At the rSCAN level, rhombohedral ordered Ge1.5Sn1.5N4 (No. 166) (biaxial ε_∥ = +2%, (11-20) plane) shows a hole mass (harmonic mean over directions) of 0.740 m_e.

According to mBJ, monoclinic GaScSi2O7 (No. 5) has a hole mass (harmonic mean over directions) of 2.721 m_e.

According to GGA-PBE, triclinic MnLiO2 (No. 2) (biaxial ε_∥ = -4.5%, (001) plane) has a hole mass (harmonic mean over directions) of 2.180 m_e, a largest spin moment on one atom of 3.411 μB, an energy relative to the unstrained cell of 36.52 meV/atom and a mean in-plane stress, positive in tension of -14.07 GPa. When unstrained MnLiO2 (Pmmn) is measured, the ordered moment is 3.69 μB (for Mn, 11 K, neutron powder diffraction).

At the r²SCAN level, orthorhombic Al2InN3 (No. 36) (biaxial ε_∥ = +2%, (001) plane) shows a hole mass (harmonic mean over directions) of 0.617 m_e, an energy relative to the unstrained cell of 11.17 meV/atom and a mean in-plane stress, positive in tension of 7.501 GPa.

According to DFT-LDA, monoclinic ordered Ga1.5Al0.5O3 (No. 8) ([010] axis strained by +2%, remaining dimensions unchanged) has a hole mass (harmonic mean over directions) of 4.913 m_e.

At the GFN1-xTB (tight binding) level, GeSi5N8 (Pm) (-1.5% biaxial strain in the (100) plane) shows a hole mass (harmonic mean over directions) of 1.831 m_e, an energy relative to the unstrained cell of 5.472 meV/atom and a mean in-plane stress, positive in tension of -5.118 GPa.

At the GLLB-SC level, rhombohedral TiBaO3 (biaxial ε_∥ = +1.5%, (0001) plane) (remark: doubtful: the result may have an error that comes from the set-up or the analysis) shows a hole mass (harmonic mean over directions) of 1.594 m_e.

At the GGA-PBEsol level, In2AlGaO6 (Cm) shows a hole mass (harmonic mean over directions) of 2.553 m_e.

At the GGA-PBE level, tetragonal ordered Zr0.5Ti0.5O2 (No. 119) ((001) in-plane biaxial strain of +2%, no out-of-plane cell relaxation) shows a hole mass (harmonic mean over directions) of 2.892 m_e, an energy relative to the unstrained cell of 13.08 meV/atom and a mean in-plane stress, positive in tension of 7.533 GPa.

According to GGA-PBEsol, orthorhombic HfSi3O8 (No. 65) has a hole mass (harmonic mean over directions) of 1.596 m_e.

At the GGA-PBEsol level, monoclinic Ta2LuLaO8 (No. 3) (lattice parameters set to YLuTa2O8 values) shows a hole mass (harmonic mean over directions) of 2.134 m_e.

At the GGA-PBEsol level, monoclinic NbTaAl2O8 (No. 5) shows a hole mass (harmonic mean over directions) of 1.013 m_e.

At the GGA-PBE level, h-BN (No. 194) ((0001) in-plane biaxial strain of +2%, no out-of-plane cell relaxation) (remark: doubtful) shows a hole mass (harmonic mean over directions) of 0.927 m_e.

According to PW91, rhombohedral LiBS2 (No. 160) has a hole mass (harmonic mean over directions) of 0.792 m_e.

At the GGA-PBEsol level, orthorhombic Zr2Mg3O7 (No. 36) (remark: doubtful) shows a hole mass (harmonic mean over directions) of 2.708 m_e.

According to DFT-LDA, trigonal MoWS3Se (No. 156) has a hole mass (harmonic mean over directions) of 0.815 m_e.

According to DFT-LDA, WMoS2Se2 (Pm) (+3% biaxial strain in the (001) plane) has a hole mass (harmonic mean over directions) of 0.683 m_e.

At the GGA-PBEsol level, Mg2CdZn2O5 (R3m) (+3% uniaxial strain along [0001], other dimensions held) shows a hole mass (harmonic mean over directions) of 0.658 m_e, an energy relative to the unstrained cell of 7.486 meV/atom and a uniaxial stress, positive in tension of 6.552 GPa.

According to GLLB-SC, orthorhombic ordered Ge1.5Si1.5N4 (No. 44) has a hole mass (harmonic mean over directions) of 0.674 m_e.

According to LAK, monoclinic ordered Si0.5Ge2.5N4 (No. 6) (biaxial ε_∥ = -3%, (001) plane) (remark: doubtful) has a hole mass (harmonic mean over directions) of 3.089 m_e.

At the r²SCAN level, an ultrathin sheet of MoSSe (isotropic in-plane strain of +1%) shows a hole mass (harmonic mean over directions) of 2.569 m_e, an energy relative to the unstrained cell of 3.024 meV/atom and a mean in-plane stress, positive in tension of 1.549 N/m.

At the GGA-PBE level, B4AlSbAs4 (Cm) (+3% shear strain between [010] and [001]) shows a hole mass (harmonic mean over directions) of 0.243 m_e, an energy relative to the unstrained cell of 4.639 meV/atom and a shear stress of 2.988 GPa.

According to GGA-PBE, Ba2ZrPbO6 (P4/mmm) (remark: doubtful) has a hole mass (harmonic mean over directions) of 1.556 m_e.

According to GGA-PBEsol, rhombohedral AlBN2 (No. 160) (biaxial ε_∥ = +2%, (0001) plane) (remark: doubtful) has a hole mass (harmonic mean over directions) of 0.658 m_e.

At the r²SCAN+D3(BJ) level, cubic ordered Si0.25Ge0.75C (No. 215) (under uniaxial strain of +2% in the [001] direction) shows a hole mass (harmonic mean over directions) of 0.441 m_e, an energy relative to the unstrained cell of 4.302 meV/atom and a uniaxial stress, positive in tension of 6.167 GPa.

At the r²SCAN level, monoclinic GaCuSiO4 (No. 9) (biaxial ε_∥ = +3%, (001) plane) (remark: doubtful) shows a hole mass (harmonic mean over directions) of 3.881 m_e.

At the GGA-PBE level, InGa2Al3N6 (Cm) (remark: doubtful) shows a hole mass (harmonic mean over directions) of 0.701 m_e.

According to rev-vdW-DF2, monoclinic AlPN2 (No. 12) has a hole mass (harmonic mean over directions) of 0.953 m_e.

At the PBEsol+D3 level, orthorhombic SrCO3 (No. 62) shows a hole mass (harmonic mean over directions) of 2.463 m_e.

According to GGA-PBEsol, Sc2InGa3N6 (Pm) (remark: doubtful) has a hole mass (harmonic mean over directions) of 0.823 m_e.

According to GGA-PBE, rhombohedral Ta2AgLiO6 (No. 155) (biaxial ε_∥ = +3%, (0001) plane) (remark: doubtful) has a hole mass (harmonic mean over directions) of 2.336 m_e.

At the r²SCAN+D3(BJ) level, ZnSnO2 (P4/nmm) shows a hole mass (harmonic mean over directions) of 0.651 m_e.